DFT results

* Fe6NiPtN2 (I4/mmm, no. 139): SevenNet-l3i5 (machine-learned potential) average volume per atom 11 Å^3/atom
* AgAlS2 (P3m1, no. 156): AM05 average volume per atom 18 Å^3/atom; vs measured: volume 18.14 Å³/atom (diffraction)
* PbO2 (Pnma, no. 62), uniaxial strain ∥ [010]: +1%: DFT-HSE06 (remark: doubtful) computed electronic band gap 0.4 eV; vs measured: unstrained PbO2 (β, P42/mnm): optical gap 1.7 eV
* Ti6Ga2S (Fm-3m, no. 225): DFT-HSE06 (remark: doubtful: the gap is so narrow that the bands may be crossed or inverted) computed electronic band gap 0.1 eV
* SeO2 (Pmc21, no. 26), +1% isotropic strain within the (010) plane: HSE06+D3 computed Eg (direct) 5.431 eV, median energy of optical excitations 9.131 eV, energy relative to the unstrained structure 0.445 meV atom⁻¹, ⟨σ∥⟩ (tension positive) 0.746 GPa
* MgCd2Hg2Te5 (Imm2, no. 44): DFT-r2SCAN average volume per atom 35 Å^3/atom
* YBiC3N6 (Cm, no. 8): DFT-PBEsol computed Eg (direct) 2.340 eV
* CrTe2 (Pnnm, no. 58), -0.5% isotropic strain within the (001) plane: PBEsol+DMFT (remark: not the ground state) largest paramagnetic-state d-shell local moment at long times 2.616 μB, largest equal-time local magnetic moment of any d shell 3.026 μB
* MgZn3Se4 (Cm): TASK computed electronic band gap 3.1 eV
* YZrFe2CGe2 (Cm, no. 8): PET-OMat-S (machine-learned potential) bulk modulus B 135 GPa
* Sc4Ni (I4/m, no. 87): WC computed electronic band gap 0.0 eV
* tetragonal BaWO4, +2.25% shear, axes [001] and [110]: DFT-PBEsol computed electronic band gap 4.6 eV
* TaCo2 (I4/mmm): vdW-DF-cx electronic density of states near the Fermi level (within about 0.2 eV) 1.773 states/eV per atom, mean Fermi velocity ⟨vF⟩ 1.541 10⁵ m/s, DOS spin polarization near EF -62.58 %, largest local spin magnetic moment μ_spin 1.033 μB
* Sn2GeSe3 (C2/c, no. 15): mBJ computed electronic band gap 0.0 eV
* Cs2GeCl5Br (I4mm), -1.5% uniaxial strain along [001]: DFT-PBEsol average volume per atom 30 Å^3/atom
* Hf3IrAu2Al3 (P-62m): DFT-HSE06 computed electronic band gap 0.0 eV
* Ca3Ga (P4/mmm, no. 123): DFT (LDA) second-order elastic constant C13 21.65 GPa, second-order elastic constant C33 37.39 GPa, second-order elastic constant C44 21.28 GPa, ν_VRH 0.236, longitudinal wave speed cL in a polycrystal 4.467 km/s, S-wave velocity of the polycrystalline material 2.624 km/s
* C4H6N2S2Ge (Pmmn, no. 59), at the lattice parameters of C4H6N2S2Sn: HSE06+D3 computed Eg (direct) 4.567 eV
* Sc4InC2Pb (P-6m2, no. 187): PET-OMAD-S (machine-learned potential) second-order elastic constant C44 35.01 GPa, ν_VRH 0.251, longitudinal wave speed cL in a polycrystal 4.858 km/s, S-wave velocity of the polycrystalline material 2.803 km/s, elastic Debye temperature θD 351.8 K
* Rb3CoH6 (Fm-3m, no. 225): DFT-HSE06 E_f -0.2 eV atom⁻¹
* CO2 (P42/mnm, no. 136): rev-vdW-DF2 electron band mass 0.75 m_0
* HgCdSeTe (R3m, no. 160), at the lattice parameters of HgMgSeTe: DFT-r2SCAN computed electronic band gap 0.0 eV
* CsCl-type CdO: DFT-PBEsol average volume per atom 12 Å^3/atom; vs measured: CdO (Fm-3m): volume 12.94 Å³/atom (diffraction)
* Ni2PtCu4Al3 (P3m1), at 8 GPa: PET-OMat-S (machine-learned potential) average volume per atom 13 Å^3/atom